Calculated properties

mBEEF gives triclinic ruthenium tetraphosphide (remark: doubtful: it includes the strain energy of another functional's geometry) a formation enthalpy of -0.49 eV/atom.
N12 predicts that ordered Sr0.5Ca0.5ScAsO (space group Pm) has an electronic density of states near the Fermi level (within about 0.2 eV) of 0.031 states/eV per atom.
PBEsol+SOC gives BaTiO3 (space group Amm2) (+0.75% shear strain between [001] and [010]) a calculated band gap of 2.21 eV. Experiment gives unstrained BaTiO3 (phase not stated) a band gap of 3.41 eV (polycrystal, thermal gap extrapolated to 0 K from high-temperature redox enthalpies, high-temperature equilibrium conductivity).
MACE-MPA-0 (machine-learned potential) gives ordered BaSn0.5Ge0.5 (space group Amm2) an atomic volume of 36.7 Å3/atom.
HSE06 gives Mg2BiSbO6 (space group R-3) a formation enthalpy of -1.84 eV/atom.
LDA gives ordered Sc0.6In0.4N (space group I4/mmm) a G_VRH of 134.7 GPa, an E_VRH of 333.5 GPa, a C11 of 418.2 GPa, a C12 of 96.53 GPa and a C13 of 132.3 GPa.
HSE06 gives Zr4AlC2P (space group P-6m2) an electronic density of states near the Fermi level (within about 0.2 eV) of 0.332 states/eV per atom.
SCAN+rVV10 predicts that nickel tungstate (NiWO4) (space group P2/c) (remark: not the ground state) has a maximum site-projected spin moment of 1.689 μ_B. In experiments on it, the ordered moment is 2.25 μB (for Ni, by neutron diffraction, on a single crystal).